compound; symmetry; system; method; result; experiment
TiYGe; #129; -; DFT (PBEsol); "lattice parameter a 4.011 Å; lattice parameter c 7.584 Å; density 5.699 g/cm³; mean NN distance 2.796 Å; shortest interatomic distance 2.727 Å"; a = 4.049, c = 7.63 Å (diffraction)
ordered In₀.₅Ga₀.₅Te; #123; -; DFT (r2SCAN); "lattice parameter a 4.268 Å; lattice parameter c 6.141 Å"; -
B1 magnesium oxide; -; Li-for-Mg substitution, 1 in 16; DFT (r2SCAN); "lattice parameter a 4.191 Å; average of the 6 shortest interatomic distances from the doping site 2.142 Å; change in average atomic volume -0.271 %"; -
Ni₂CoFe₃; #47; Ga-for-Ni substitution, 1 in 12; DFT (PBE); "lattice parameter a 2.521 Å; b-axis lattice constant 3.570 Å; lattice parameter c 7.599 Å; average of the 12 shortest interatomic distances from the doping site 2.562 Å; change in average atomic volume 0.488 %"; -
TiHfCO; #160; -; DFT (PBEsol); "lattice parameter a 3.130 Å; lattice parameter c 15.43 Å"; -
β-manganese monoboride; -; -; DFT (PBE); "lattice parameter a 5.442 Å; b-axis lattice constant 2.981 Å; lattice parameter c 4.112 Å; density 6.549 g/cm³; mean NN distance 1.982 Å; shortest interatomic distance 1.803 Å"; a = 5.539, b = 2.962, c = 4.127 Å (single crystal, 295 K, single-crystal X-ray diffraction, on the paper's own axes), density 6.37 g/cm³ (FeB type, X-ray density, X-ray diffraction)
Ta₂Ti₃Si₃; #40; -; DFT (r2SCAN); "lattice parameter a 5.162 Å; b-axis lattice constant 7.481 Å; lattice parameter c 12.96 Å"; -
Ta₂LiNaO₆; #146; Zr-for-Ta substitution (site 1 of 2), 1 in 8; DFT (PBEsol); "lattice parameter a 5.364 Å; lattice parameter c 13.83 Å; average of the 6 shortest interatomic distances from the doping site 2.073 Å; change in average atomic volume 1.412 %"; -